First-principles data

| formula | symmetry | system | experimental value | method | remark | result |
|---|---|---|---|---|---|---|
| Cd2VPO7 | P21 | - | - | PBE+U | - | E_form -2.23 eV atom⁻¹ |
| ordered W₀.₅Mo₀.₅Te₂ | No. 187 | - | - | PBE0@PBE | - | calculated minimum direct band gap 2.029 eV |
| CuMnO₂ | No. 2 | at 10 GPa | - | LAK | - | magnetization M 0.00 μB/atom |
| In₂Sc₄BN₇ | No. 44 | - | - | SCAN | doubtful | CBM effective mass 1.38 m_0 |
| InGa2BP4 | P3m1 | P3m1 order with 30% unlike pairs | - | DFT (PBE) | - | E_form -0.10 eV atom⁻¹ |
| WTiV₂Si₄ | No. 25 | - | - | DFT (PBEsol) | - | E_form -0.39 eV atom⁻¹ |
| WMoS2Se2 | Cm | -0.75% biaxial strain in the (100) plane | - | GFN1-xTB (tight binding) | doubtful: it relaxed to a cell whose proportions differ from the given one's by over 8% | average volume per atom 17.9 Å3/atom |
| CaMg₅SnGeO₂ | No. 38 | - | - | DFT-LDA | - | average volume per atom 15.9 Å3/atom |
| α-quartz GeO₂ | No. 152 | - | volume = 13.54 Å³/atom (298 K, diffraction) | revPBE | - | average volume per atom 14.6 Å3/atom |
| MnCoPt₂ | No. 47 | - | - | r2SCAN meta-GGA | doubtful: it includes the strain energy of another functional's geometry | E_form -0.40 eV atom⁻¹ |
| GeWO₅ | No. 51 | +1% uniaxial strain along [100] | - | DFT-LDA | doubtful | DOS near E_F (about ±0.4 eV) 0.170 states/eV per atom |
| B2 MgGd | No. 221 | - | net moment = 2.5 μB/atom (roughly, the net moment of a canted state, at a low temperature, by magnetisation measurements) | DFT (PBE) | - | magnetization M 3.78 μB/atom |
| Mo₃ReSe₈ | No. 25 | - | - | PBE+D3(BJ) | - | E_form -0.55 eV atom⁻¹ |
| cubic perovskite BaNbO₃ | No. 221 | - | volume = 13.18 Å³/atom (diffraction) | MACE-MPA-0 (machine-learned potential) | - | average volume per atom 14.3 Å3/atom |
| corundum-type Ga₂O₃ | - | - | smallest direct gap = 5.3 eV (α (corundum)) | HSE06@PBE | - | calculated minimum direct band gap 4.601 eV |
| Sc₂BiFeO₆ | No. 8 | +2% biaxial strain in the (001) plane, other dimensions held | - | DFT (PBEsol) | - | magnetization M 0.50 μB/atom |
| ZrPb₂O | No. 65 | on the lattice of ZrSn2O | - | DFT (PBEsol) | - | DOS near E_F (about ±0.2 eV) 0.385 states/eV per atom |
| CdSc₂S₄ | No. 82 | - | - | DFT (PBE) | - | average volume per atom 27.6 Å3/atom |
| wurtzite CuH | - | -1% biaxial strain in the (10-10) plane | - | GW (G₀W₀@PBEsol) | - | calculated minimum direct band gap 1.669 eV |
| TlSr2AsCl2 | P-6m2 | - | - | DFT (PBE) | - | E_form -1.40 eV atom⁻¹ |
| InGaAlN3 | Cc | - | - | DFT (PBE) | doubtful | hole effective mass m_h* harmonically averaged over directions 0.431 m_0 |
| CeYCo₄Si₄ | No. 12 | +1% biaxial strain in the (001) plane | - | DFT-LDA | - | energy relative to the unstrained structure 2.465 meV atom⁻¹; average in-plane stress (tensile positive) 2.933 GPa |
| CsRbFCl | P4mm | +1.5% uniaxial strain along [110] | - | HSE06@PBE | - | calculated E_gap 6.20 eV |
| wurtzite ZnSe | - | -2% biaxial strain in the (0001) plane | unstrained ZnSe (P63mc): volume = 22.39 Å³/atom (diffraction) | PET-MAD-S 1.6 (machine-learned potential) | - | average volume per atom 22.1 Å3/atom |